We ran r2SCAN+U on CsOsWO6 [No. 74] and found that its atomic volume is 15.0 Å3/atom.
We ran r2SCAN on Tl2CrBr4 [P4/mmm] and found that its largest atom-resolved magnetic moment is 3.48 μB, its μ_0M_s is 0.00 T and its E(lowest non-FM order) − E(FM) is -21 meV per magnetic atom.
When K2PbO2 [No. 8] is calculated with r2SCAN, the computed smallest direct gap is 2.62 eV.
When Mn2TiO6 [No. 136] is calculated with r2SCAN+U, the atomic volume is 9.7 Å3/atom.
We ran PBE on MgCr2O7 [No. 84] and found that its atomic volume is 32.2 Å3/atom.
We ran r2SCAN+D4 on P2BrCl7 [No. 4] and found that its computed smallest direct gap is 2.48 eV.
We ran r2SCAN on NaCuSc2S4 [No. 160] and found that its computed E_gap is 1.28 eV.
When SmZn2Ga2 [No. 139] is calculated with r2SCAN, the crystal density is 7.60 g cm⁻³, the ΔE vs. competing phases is -41 meV/atom and the density of states at the Fermi level is 0.25 per eV per atom.
We ran r2SCAN on CsAg2F7 [Pmc21] and found that its computed smallest direct gap is 0.96 eV.
When Nd3Re2B10 [No. 10] is calculated with PBE, the crystal density is 8.74 g cm⁻³, the ΔE vs. competing phases is 117 meV/atom and the density of states at the Fermi level is 0.24 per eV per atom.
When TaCo3 [No. 166] is calculated with r2SCAN, the largest atom-resolved magnetic moment is 0.96 μB, the μ_0M_s is 0.46 T, the spin polarization ratio at the Fermi energy (absolute value) is 88 % and the E(lowest non-FM order) − E(FM) is 12 meV per magnetic atom.
We ran HSE06 on RbCr3TeO8 [No. 12] and found that its band gap narrowing due to parallel spin alignment (HSE06) is 0.87 eV and its HSE06 energy gap of the FM spin configuration is 2.14 eV.
We ran r2SCAN with independent particles and HSE06's gap, where absorption reaches 1 per μm on MgV4O5 [No. 139] (gap: HSE06, wavelength: 589, thickness: 500) (remark: by direct transitions alone, 0.34 eV above the indirect gap) and found that its photon energy at which the absorption coefficient reaches 1 μm⁻¹ is 3.25 eV.
When CrRuIrGe [No. 216] is calculated with PBE, the enthalpy of formation is -0.12 eV/atom.
We ran r2SCAN+U+rVV10 on VOCl2 [Imm2] and found that its crystal density is 3.07 g cm⁻³ and its ΔE vs. competing phases is -49 meV/atom. In the lab, VOCl2 (Immm) shows a density of 2.88 g/cm³ (293 K, pycnometry).
We ran r2SCAN+U on FeF2 [Pbca] and found that its largest atom-resolved magnetic moment is 3.47 μB, its μ_0M_s is 0.00 T and its E(lowest non-FM order) − E(FM) is -15 meV per magnetic atom. Experimentally, FeF2 (amorphous) has a saturation moment per atom of 1.3 μB (film, approximate; saturated at high field, below 21 K, magnetization). Experimentally, FeF2 (rutile, P42/mnm) has an ordered moment of 3.93 μB (single crystal, for Fe, high-energy nonresonant magnetic x-ray diffraction).